Computed values

We ran DFT (PBEsol) on a (100)-oriented MoSi2-type Ti2Pd surface (slab thickness = 6.2 Å) and found that its density of electronic states g(E) within roughly 0.2 eV on either side of the Fermi level is 1.210 states/eV per atom. We ran DFT-LDA on a (11-20)-oriented Nb3W2Mo surface (P3m1) (slab thickness = 9.1 Å) (remark: doubtful: it includes the strain energy of another functional's geometry) and found that its surface energy γ is 2.98 J/m2. When neutral V_{Zn} in hexagonal zinc monosulfide (supercell size: 36 atoms) is calculated with DFT (PBEsol), the mean outward relaxation of the nearest neighbours around the defect is -0.081 angstrom and the maximum host-atom displacement is 0.103 angstrom. We ran MACE-MPA-0+D3(BJ) (machine-learned potential) on a (110)-oriented zinc blende cadmium(II) telluride surface (F-43m) (slab thickness = 4.7 Å) and found that its surface energy γ is 0.31 J/m2. When a (10-10)-oriented 4H-carborundum surface (H-terminated 8.0 Å slab) is calculated with DFT-LDA, the theoretical energy band gap is 2.68 eV. In the lab, bulk SiC (4H, P63mc) shows a band gap of 3.26 eV (below 5 K). When a neutral H interstitial in CdSnMoO6 (P312) (27-atom cell) is calculated with PW91, the total spin moment per cell is 0.993 μB and the highest spin magnetic moment among all atomic sites is 0.295 μB. We ran revPBE on a (110)-oriented zinc blende gallium(III) antimonide surface (F-43m) (slab thickness = 13.2 Å) (remark: doubtful: it includes the strain energy of another functional's geometry) and found that its surface energy γ is 0.40 J/m2. When Ag5Bi (R32) is calculated with DFT-LDA, the ΔH_f is 0.10 eV per atom. When a (010)-oriented WVO4 surface (Cmmm) (slab thickness = 6.9 Å) is calculated with DFT (PBE), the density of electronic states g(E) within roughly 0.2 eV on either side of the Fermi level is 0.504 states/eV per atom, the degree of spin polarisation around E_F is 38.70 % and the highest spin magnetic moment among all atomic sites is 1.715 μB. We ran DFT-LDA on a (10-10)-oriented HfTi2N3 surface (P-3m1) (slab thickness = 7.9 Å) and found that its work function Φ is 3.90 eV. We ran PW91 on TaSi (Cmmm) and found that its density of electronic states g(E) within roughly 0.4 eV on either side of the Fermi level is 0.431 states/eV per atom. We ran LDA (VWN) on ordered W0.75Mo0.25Se0.75S0.75Te0.5 (Pm) and found that its theoretical energy band gap is 0.45 eV. When neutral V_{Sn} (6-fold site) in spinel tritin tetranitride (Fd-3m) (Sn-rich environment, 28 atoms per supercell) is calculated with PET-OMat-S (machine-learned potential), the E_f is 7.22 eV. We ran HSE03 on a (100)-oriented rutile germanium(IV) oxide surface (P42/mnm) (slab thickness = 4.4 Å) and found that its theoretical minimum direct energy gap is 4.241 eV. As measured, bulk GeO2 (rutile, P42/mnm) has a band gap of 4.68 eV (10 K, optical absorption). When O substituting for N (site 5 of 8) in SiGe5N8 (Pm) (1 in 16) is calculated with DFT (PBE), the theoretical widest DOS gap near the Fermi level E_F is 1.666 eV and the theoretical E_gap (HOMO-LUMO) is 0.000 eV. We ran PBE+D3(BJ) on a 2D sheet of platinum disulphide (P-3m1) (1-layer-thick film) and found that its mean distance to the closest neighbouring atom is 2.390 angstrom, its separation of the outermost nuclei along the surface normal is 2.483 angstrom and its lattice constant a is 3.537 angstrom. We ran DFT (PBE) on a (100)-oriented In3Cu5O4 surface (P2) (slab thickness = 9.0 Å) and found that its surface energy γ is 0.30 J/m2. When a (101)-oriented Zr2Al surface (I4/mcm) (slab thickness = 16.9 Å) is calculated with DFT (PBE), the density of electronic states g(E) within roughly 0.2 eV on either side of the Fermi level is 1.143 states/eV per atom. We ran SevenNet-0+D3(BJ) (machine-learned potential) on a sheet of Sn2S3Se (P21/m) (2 layers) and found that its cleavage energy is 0.30 J/m2. When SnGe4C (Cm) is calculated with DFT (PBEsol), the density of electronic states g(E) within roughly 0.4 eV on either side of the Fermi level is 0.144 states/eV per atom. When neutral H_{i} in tetragonal tungstia (P4/ncc) (supercell size: 32 atoms) is calculated with r2SCAN meta-GGA, the maximum host-atom displacement is 0.388 angstrom. When a (001)-oriented face-centered cubic palladium surface (slab thickness = 5.8 Å) is calculated with DFT (PBEsol), the work function Φ is 5.25 eV. In experiments on Pd (Fm-3m), the work function is 5 eV (photoelectric). We ran DFT-LDA on the (100) surface of ScGaO3 (C2/m) (6.3 Å film) and found that its EA is 3.46 eV. When ordered In0.6Al0.4As0.2P0.8 (Cm) is calculated with DFT (PBE), the density ρ is 4.034 g/cc, the mean distance to the closest neighbouring atom is 2.462 angstrom, the lattice constant a is 21.36 angstrom, the unit-cell edge length b is 4.113 angstrom, the lattice constant c is 5.813 angstrom and the angle between the a and c axes of the conventional cell is 105.7 degrees.